Calculated properties

Within LDA, AgCFO3Sr (P-6m2) is found to have a lowest optical phonon at the zone centre (negative if imaginary) of -129.5 cm⁻¹. TaCr7 (I4/mmm) was studied in r2SCAN-L, where its formation energy equals 0.12 eV per atom. LiNa2S3SbSe (Cm) was studied in PBEsol, where its formation energy equals -0.76 eV per atom. Within HSE06, AgAt2Li (P3m1) is found to have a volume of 37.9 Å³ per atom. Within HSE06, CGe2Si5 (I-42m) (+2.25% shear strain between [110] and [001]) is found to have a calculated band gap of 0.69 eV. AgAu3Sn (Cm) was studied in r2SCAN+rVV10, where its density of states within about 0.4 eV of the Fermi level equals 0.291 states/eV per atom. Within LDA, CdIn2PbO6 (R3) is found to have a calculated band gap of 0.29 eV. MgTiF6 (R-3) was studied in HSE06, where its lowest optical phonon at the zone centre (negative if imaginary) equals 28.07 cm⁻¹. Within r2SCAN+rVV10, S5SeTi2Zr (P3m1) is found to have a lowest optical phonon at the zone centre (negative if imaginary) of 26.84 cm⁻¹. Within PBEsol, Mg3Y3CuSi2 (P-62m) (remark: doubtful) is found to have a resistivity at 300 K of 59.7 μΩ cm. Hf2RhCu3 (P4mm) (at 16 GPa) was studied in PBEsol, where its density of states within about 0.2 eV of the Fermi level equals 0.487 states/eV per atom. Ga2Pt3Zn (P4/mmm) was studied in PBEsol, where its density of states within about 0.2 eV of the Fermi level equals 0.293 states/eV per atom, its elastic constant C11 equals 209.9 GPa, its elastic constant C12 equals 217.4 GPa, its elastic constant C13 equals 136.9 GPa, its elastic constant C33 equals 357.5 GPa and its elastic constant C44 equals 32.95 GPa. Within MS2, c-boron phosphide is found to have a formation energy of -0.53 eV per atom. Experimentally, BP (F-43m) has a formation enthalpy of -27.6 kcal/mol (cubic, 298 K). Within TM, AgTi2 (I4/mmm) (-1.5% [001] uniaxial strain) is found to have a density of states within about 0.2 eV of the Fermi level of 0.560 states/eV per atom and a mean Fermi velocity of 3.706 10⁵ m/s. Within LDA+U, SSe2Zn3 (P31m) is found to have a calculated smallest direct gap of 1.333 eV. Within HSE06, B2Ir2RhSc (Cmmm) is found to have a density of states within about 0.2 eV of the Fermi level of 0.236 states/eV per atom. Cs4LiNa3Se4 (I-42m) was studied in mBJ, where its mean electron effective mass equals 0.50 electron masses. Within HSE06, Mg3S4Sc (Cmmm) is found to have a calculated band gap of 0.00 eV. Al2C (P63/mmc) was studied in PBEsol, where its density of states within about 0.2 eV of the Fermi level equals 0.063 states/eV per atom. Within PET-MAD-S 1.6+D3(BJ) (machine-learned potential), CsRb2MgBr5 (Immm) (+0.75% biaxial strain in the (100) plane) is found to have a volume of 36.7 Å³ per atom. Within Stillinger-Weber (force field), Cd6SeS3Te2 (C2) is found to have a lowest optical phonon at the zone centre (negative if imaginary) of 76.54 cm⁻¹. Within LAK, BaCaS2 (R-3m) is found to have a volume of 28.5 Å³ per atom. Zr2SnPtSe8 (P3m1) (+1% biaxial strain in the (0001) plane) was studied in r2SCAN+SOC, where its calculated band gap equals 0.22 eV. Ir2Nb3Ta3 (R32) was studied in PBEsol, where its lowest optical phonon at the zone centre (negative if imaginary) equals 103.0 cm⁻¹, its resistivity from phonons at 300 K (in the basal plane) equals 33.22 μΩ cm, its resistivity from phonons at 300 K (along c) equals 33.26 μΩ cm, its electron-phonon coupling constant λ equals 0.466 and its electrons' mean free path at 300 K equals 5.260 nm. CCs2N2 (C2/m) was studied in SCAN+rVV10, where its formation energy equals -0.64 eV per atom. AgAuNa2Se2 (P-6m2) was studied in HSE06, where its density of states within about 0.2 eV of the Fermi level equals 0.026 states/eV per atom. Within PBEsol, Sc3Zr2TiCo6 (Cmmm) (-2.4% biaxial strain in the (001) plane) (remark: doubtful: two programs disagree under PBEsol) is found to have a net magnetic moment of 0.16 μB per atom. α-PbO2-type tin dioxide (Pbcn) was studied in HSE12, where its calculated smallest direct gap equals 3.669 eV. Experiment gives SnO2 (Pbcn) a band gap of 3.74 eV (film, optical transmission). Within r2SCAN+D4, CaCu4Zn2 (I4/mmm) (remark: doubtful: it includes the strain energy of another functional's geometry) is found to have a formation energy of -0.10 eV per atom. NiPb2YZn (I-4m2) was studied in r2SCAN, where its formation energy equals -0.10 eV per atom. Bi2HfO6Sr (R3) (at a pressure of 6 GPa) was studied in r2SCAN, where its volume equals 14.7 Å³ per atom. AgAl2Cu3 (Cmmm) was studied in r2SCAN+rVV10, where its volume equals 13.3 Å³ per atom.